Computed values

GGA-PBE run on CoNiB2 (Pmn21), -1.5% uniaxial strain along [100] finished: first-shell Co bond distance (max.) = 2.134 Å, mean transverse normal strain = 0.506 %
DFT-LDA run on TiNbSi2 (#47) finished: lowest zone-centre optic mode frequency (negative when imaginary) = -73.10 cm-1
GGA-PBE run on Li2TaNbO6 (#146), +1.5% biaxial strain parallel to (0001) finished: energy relative to the unstrained structure = 4.890 meV/atom, average of the two in-plane principal stresses (tension taken as positive) = 4.446 GPa
PBE+D3(BJ) run on W2MoReS8 (P-6m2) finished: ΔE_f = -0.83 eV atom⁻¹
PET-MAD-S 1.6 (machine-learned potential) run on LaB2 (#191), (11-20) biaxial strain, ε_∥ = +3%, ε_⊥ = 0 finished: lowest zone-centre optic mode frequency (negative when imaginary) = 213.7 cm-1
PET-OMat-S (machine-learned potential) run on Sc3B5N8 (#5) finished: atomic volume = 10.2 Å^3/atom
PET-MAD-S 1.6+D3(BJ) (machine-learned potential) run on ferroelectric lithium metaniobate (#161), under uniaxial strain of +2% in the [11-20] direction finished: atomic volume = 10.5 Å^3/atom [lab value: unstrained LiNbO3 (R3c): volume = 10.61 Å³/atom (293 K, diffraction)]
PET-MAD-S 1.6 (machine-learned potential) run on HgZnSSe (#156), +0.8% biaxial strain parallel to (0001) finished: energy relative to the unstrained structure = 0.897 meV/atom, average of the two in-plane principal stresses (tension taken as positive) = 0.736 GPa
GGA-PBEsol run on Ga3PAsSb (Imm2), -0.5% biaxial strain in the (001) plane finished: first-shell Ga bond distance (max.) = 2.586 Å, strain perpendicular to the (001) plane = 0.453 %
GGA-PBE run on Sc2FeO3S (#187), spin-paired calculation (remark: doubtful: it includes the strain energy of another functional's geometry) finished: ΔE relative to the FM-initialized calculation = 1370 meV per Fe atom
PET-OMat-S (machine-learned potential) run on BaPtBi (#198) finished: bulk modulus B = 47 GPa
GGA-PBEsol run on cubic BaZrO3 (Pm-3m) finished: bulk modulus B = 161 GPa
WC run on CaHfCd2Sn4 (#123) finished: calculated E_g = 0.00 eV
r²SCAN run on Ti3Nb3Al2C4 (#156) finished: atomic volume = 13.1 Å^3/atom
GGA-PBEsol run on Cu2PbO2 (C2/c), +3.38% shear strain between [001] and [010] finished: electron effective mass = 0.40 m_0
r²SCAN run on yttrium(III) fluoride (#164) finished: atomic volume = 14.6 Å^3/atom [lab value: YF3 (Pnma): volume = 11.95 Å³/atom (diffraction)]
GGA-PBE run on Ba2BiNbO6 (P4/mmm) finished: N(E) within ~0.2 eV of E_F = 0.114 states/eV per atom
MACE-MPA-0 (machine-learned potential) run on TaTi2Co6 (#21) finished: lowest zone-centre optic mode frequency (negative when imaginary) = -60.99 cm-1
PET-MAD-S 1.6 (machine-learned potential) run on HfTiMo2S8 (#12) finished: ΔE_f = -1.13 eV atom⁻¹
GGA-PBEsol run on ZrTi3O8 (#10), -3% biaxial strain parallel to (010) finished: atomic volume = 10.5 Å^3/atom
DFT-LDA run on La2Mn3AuSi4 (#115), +1% biaxial strain parallel to (001) finished: strain perpendicular to the (001) plane = -1.329 %
PBE0@PBE run on GaAl5N6 (#156) finished: calculated E_g^dir = 5.505 eV
GGA-PBE run on zinc-blende cadmium monosulfide (#216) finished: Voigt–Reuss–Hill shear modulus = 17.40 GPa, E_VRH = 47.09 GPa, c11 = 66.54 GPa, c12 = 46.96 GPa, c44 = 25.56 GPa [lab value: CdS (P63mc): Young's modulus = 42 GPa; CdS (hexagonal, P63mc): shear modulus = 15 GPa (293 K, polycrystal average from single-crystal data)]
GGA-PBEsol run on Sn3SeTe2 (#139), shear strain of +3.6% between the [001] and [100] directions finished: mean nearest-neighbor separation = 3.023 Å, shortest center-to-vertex distance in the Se coordination polyhedron = 2.956 Å, first-shell Se bond distance (max.) = 3.094 Å
GGA-PBEsol run on B3InP4 (#115) finished: atomic volume = 14.3 Å^3/atom
GGA-PBE run on GeSiCSn (#25) finished: cell parameter a = 3.196 Å, cell length b = 4.068 Å, cell length c = 5.729 Å, calculated density = 5.160 g/cm3, mean nearest-neighbor separation = 2.129 Å
revTPSS run on Hf2Ti3CN4 (R3m), +0.75% shear strain between [0001] and [1-100] finished: N(E) within ~0.2 eV of E_F = 0.347 states/eV per atom
GGA-PBEsol run on Na2HgGeO4 (#25) finished: atomic volume = 11.9 Å^3/atom
GGA-PBE run on low cristobalite (silicon(IV) oxide), -1.2% biaxial strain parallel to (001) finished: strain perpendicular to the (001) plane = -0.249 %
HSE06@PBE run on Rb3Ge3Br2ClI6 (#8), -0.75% biaxial strain parallel to (001) finished: calculated E_g = 0.97 eV
PBE0@PBE run on 3C-carborundum (#216) finished: calculated E_g = 2.87 eV [lab value: band gap = 2.2 eV (3C, bulk)]
rev-vdW-DF2 run on Ge4SSe3 (#6) finished: atomic volume = 22.9 Å^3/atom